YZnPO (R-3m) by DFT-r2SCAN => V/N 16.4 Å³ per atom
Lu3BC3 (Cmcm) by r²SCAN+rVV10 => mass density 9.92 g/cc, energy above the lowest-energy combination of other phases -40 meV atom⁻¹, cohesive energy per atom 6.84 eV per atom, electronic DOS g(E_F) 0.11 per eV per atom
Ba2BiPtO6 (Fm-3m) by DFT-PBEsol => net magnetic moment μ 0.00 μ_B/atom
YNb7Zn2 (P4/mmm) by linear response in r²SCAN => electron-phonon coupling constant λ 1.64
Sc2TiN3 (P-3m1) by isotropic Eliashberg theory in PBEsol => T_c (isotropic Migdal–Eliashberg) 0.2 K
Hf5Se2S13 (P2_1/m) by DFT-r2SCAN => electron effective mass m* 0.21 m₀
Ga2GeO5 (C2/m) by DFT-r2SCAN => mass density 6.20 g/cc, energy above the lowest-energy combination of other phases 41 meV atom⁻¹, cohesive energy per atom 4.92 eV per atom [experiment: Ga2GeO5 (Pnnm): density = 4.98 g/cm³]
HfNF (Pmmn) by r²SCAN+rVV10 => mass density 9.09 g/cc, energy above the lowest-energy combination of other phases 85 meV atom⁻¹, cohesive energy per atom 6.94 eV per atom
Cs2PbClF3 (I4mm) by DFT-PBEsol => V/N 28.3 Å³ per atom
MgZrNi2Bi2 (I-42d) by DFT-HSE06 => theoretical E_g 0.32 eV
LiCdGa (P6/mmm) by DFT-r2SCAN => formation energy per atom -0.15 eV per atom
NaLuF4 (I41/amd) by DFT-r2SCAN => rigidity modulus 40 GPa, Young's modulus E 103 GPa
Sr3Ga3Si2AsO14 (P321) by PBEsol, for one domain at 0 K => abs(d_33) 0.0 pC/N
NbTe (Fm-3m), wavelength: 633, thickness: 10 by PBEsol, for the best-conducting or the mean polarisation => lowest plasmon energy for the most conductive or the average polarisation 19.21 eV
BaNi2Zn3Al6 (P6/mmm) by DFT-PBEsol => resistivity of a square wire of width 8 nm at 300 K 27.2 μΩ cm
Be(SCN)2 (C2) by DFT (LDA) => low-frequency dielectric constant 4.5
YMgPS (P3m1) by DFT-r2SCAN => mass density 3.13 g/cc, energy above the lowest-energy combination of other phases 91 meV atom⁻¹, cohesive energy per atom 4.73 eV per atom
TlRh3Te2 (P6/mmm) by DFT-r2SCAN => mass density 10.27 g/cc, energy above the lowest-energy combination of other phases 192 meV atom⁻¹, cohesive energy per atom 3.92 eV per atom, electronic DOS g(E_F) 0.99 per eV per atom
Ba3Ge2O4Te3 (R3m) by DFT-r2SCAN => V/N 29.3 Å³ per atom
PaO (Fm-3m) by DFT-r2SCAN => V/N 14.9 Å³ per atom [experiment: volume = 15.26 Å³/atom (diffraction)]
Mg4Al3Ge4 (C2/m) by DFT-PBEsol => V/N 18.7 Å³ per atom
Sr2YH7 (P3m1) by rev-vdW-DF2 => theoretical E_g 0.38 eV
PbGeO3 (P4mm) by DFT-HSE06 => theoretical min. direct gap 3.46 eV, mass density 8.41 g/cc [experiment: PbGeO3 (phase not stated): density = 6.54 g/cm³ (single crystal)]
GaAlO3 (R-3c) by a calculation of effective masses (r²SCAN on HSE06's structure, without spin-orbit coupling) => effective hole mass m_h* along the direction of smallest mass 0.49 m₀, hole effective mass in the heaviest direction 8.02 m₀, splitting between the top two valence bands at the VBM 0.41 eV, smallest splitting between the lowest and next conduction bands near the conduction band minimum 4.33 eV, minimum splitting between the top two valence bands near the VBM 0.26 eV
SrPbO3 (R3c) by DFT-HSE06 => theoretical E_g 1.27 eV [experiment: SrPbO3 (Pnma): band gap = 1.76 eV (optical)]
Zn2NbOCl6 (C2/m) by r²SCAN+rVV10 => V/N 22.1 Å³ per atom
211 MAX phase Ti2AlC by DFT-r2SCAN => r2SCAN plasma frequency 3.95 eV, r2SCAN resistivity of a square wire of width 8 nm at 300 K 16.9 μΩ cm, phonon contribution to the resistivity at 77 K (Ziman formula, r2SCAN meta-GGA) 0.66 μΩ cm, temperature coefficient of resistivity (TCR) due to electron-phonon scattering at 300 K, calculated with r2SCAN 0.45 % per K, Drude mean free time of electrons at 300 K from the r2SCAN functional 27.8 fs, resistivity anisotropy ρ_max/ρ_min 3.92
ThTe2I2 (C2/m) by r²SCAN+rVV10 => V/N 40.1 Å³ per atom [experiment: volume = 39.44 Å³/atom (diffraction)]
Y2Br3Cl3 (R3) by r²SCAN+rVV10 => formation energy per atom -2.40 eV per atom
CaAl2Te4 (I-4) by r²SCAN, of the electrons alone, at long wavelengths => index of refraction 2.538, birefringence δ 0.129
Ba2ThMn2As4 (C2/m) by DFT-HSE06 => largest site-resolved magnetic moment 4.27 Bohr magnetons, saturation magnetisation μ_0M_s 0.00 T, FM stabilisation energy against the most favourable competing order -151 meV per magnetic atom
YbGaAl (P6_3mc) by DFT-r2SCAN => V/N 20.4 Å³ per atom